Calculated properties

As measured, WO3 (P4/nmm) has a volume of 13.83 Å³/atom (diffraction).
Q: What does r2SCAN give for monoclinic WO₃ (tungsten trioxide) (#14)?
A: The V/N is 13.3 Å^3/atom.

Task: estimate the r2SCAN+rVV10 result for tetragonal ordered Hg₀.₈Cd₀.₂Te (#119).
Answer: elongation of the equilibrium crystal habit 1, equilibrium crystal shape (ECS) flatness 1.23, area-averaged γ of the equilibrium crystal shape (ECS) 0.277 J/m^2, formation energy at a particle size of 5 nm -0.151 eV atom⁻¹ and sphericity of the Wulff shape 0.91

Q: What does an optimally tuned hybrid (PBE-based, with a spin-orbit correction) give for SnSeS (P21/c)?
A: The calculated optimally tuned hybrid-functional separation between the lowest direct gap and the fundamental gap is 0.00 eV.

Q: What does r2SCAN give for orthorhombic CaZn₂Ga (#62)?
A: The net spin moment is 0.00 μB per atom.

Task: estimate the B3LYP result for triclinic ordered Cd₀.₁₂₅Zn₁.₈₇₅GaO₂N (#1).
Answer: ΔEf -1.24 eV atom⁻¹

Q: What does r2SCAN give for monoclinic ordered CuAlSe₁.₅S₀.₅ (#5)?
A: The bulk modulus B is 76 GPa.

Task: estimate the r2SCAN result for Sb8Te9 (R-3m).
Answer: lowest energy change on exchanging the positions of two dissimilar atoms 0.42 eV

Experiment gives Nb3B2 (P4/mbm) a work function of 3.37 eV (298 K).
Task: estimate the PBEsol result for the (110) tetragonal Nb₃B₂ surface (#127).
Answer: WF 3.69 eV